{"compound": "trigonal AlGeTe₃", "space_group": "P3̄1m, #162", "system": "at the lattice parameters of AlSiTe₃", "method": "r²SCAN+rVV10", "calculated energy gap [eV]": 1.20}
{"compound": "Ca2STe", "space_group": "R3m", "method": "HSE06", "calculated energy gap [eV]": 3.14}
{"compound": "monoclinic HfRuI₄Br₂", "space_group": "C2/m, #12", "method": "r²SCAN+D3(BJ)", "calculated energy gap [eV]": 1.46}
{"compound": "monoclinic Tl₂Pb₂S₃", "space_group": "C2/m, #12", "system": "+1% biaxial strain parallel to (001)", "method": "HSE06", "calculated energy gap [eV]": 0.80}
{"compound": "tetragonal BaAg₂SiSe₄", "space_group": "I4̄2m, #121", "system": "(001) biaxial strain, ε∥ = +1.5%, ε⊥ = 0", "method": "HSE06", "calculated energy gap [eV]": 1.15, "experiment": "unstrained BaAg2SiSe4 (tetragonal, I-42m): band gap 1.83 eV"}
{"compound": "tetragonal CaSnO₂S", "space_group": "P4mm, #99", "method": "HSE06", "calculated energy gap [eV]": 1.83}
{"compound": "monoclinic HgPbSn₂Te₄", "space_group": "P2/m, #10", "method": "r²SCAN+SOC", "calculated energy gap [eV]": 0.00}
{"compound": "cubic SrPt₄In", "space_group": "F4̄3m, #216", "method": "HISS+SOC", "calculated energy gap [eV]": 0.00}
{"compound": "orthorhombic Y₃Zr", "space_group": "Pmm2, #25", "method": "HISS+SOC", "calculated energy gap [eV]": 0.00}
{"compound": "hexagonal Al₅C₃N", "space_group": "P6₃mc, #186", "system": "[112̄0] axis strained uniaxially by +0.5%", "method": "HSE06", "calculated energy gap [eV]": 1.68, "experiment": "unstrained Al5C3N (alloy, P63/mmc): band gap 2.2 eV"}
{"compound": "KBr2Cl", "space_group": "R-3m", "method": "LDA", "calculated energy gap [eV]": 1.93}
{"compound": "TiAuGa", "space_group": "F-43m", "system": "on the lattice of HfAuGa", "method": "HSE06", "calculated energy gap [eV]": 0.87}
{"compound": "A-lanthanum sesquioxide", "system": "strained +1.2% in shear between [0001] and [112̄0]", "method": "DD-PBE0", "calculated energy gap [eV]": 5.70, "experiment": "unstrained La2O3 (P-3m1): band gap 5.5 eV"}
{"compound": "inverse Heusler Fe₂CoSi", "method": "HSE06", "calculated energy gap [eV]": 0.00}
{"compound": "rhombohedral SbGa₂Al₂N₅", "space_group": "R3m, #160", "method": "HSE06", "calculated energy gap [eV]": 0.00}
{"compound": "cubic ZrAuIn", "space_group": "F4̄3m, #216", "system": "(111) biaxial strain, ε∥ = -2.25%, ε⊥ = 0", "method": "r2SCAN", "calculated energy gap [eV]": 0.56}
{"compound": "Rb2SCl4IBr", "space_group": "I4", "system": "on the lattice of K2SCl4IBr", "method": "LDA", "calculated energy gap [eV]": 1.32}
{"compound": "orthorhombic ordered Ga₀.₅Al₀.₅Sb", "space_group": "Pmm2, #25", "method": "HSE06", "calculated energy gap [eV]": 1.28}
{"compound": "monoclinic PS", "space_group": "C2/c, #15", "system": "under an applied pressure of 3 GPa", "method": "r2SCAN", "calculated energy gap [eV]": 1.86}
{"compound": "monoclinic NbCdCl₄", "space_group": "C2/m, #12", "method": "HSE06+D3(BJ)", "calculated energy gap [eV]": 0.00}
{"compound": "ZnMnP", "space_group": "P4/nmm", "method": "PBEsol+SOC", "calculated energy gap [eV]": 0.00}
{"compound": "Ca2Rh3Ni", "space_group": "R-3m", "system": "+1% uniaxial strain along [1-100]", "method": "HSE06", "calculated energy gap [eV]": 0.00}
{"compound": "orthorhombic Co₃Ga₂Ge", "space_group": "Cmmm, #65", "system": "strained +1.2% in shear between [100] and [001]", "method": "r2SCAN", "calculated energy gap [eV]": 0.00}
{"compound": "rhombohedral strontium fluorotitanate", "space_group": "R3̄m, #166", "method": "r²SCAN+rVV10", "calculated energy gap [eV]": 4.90}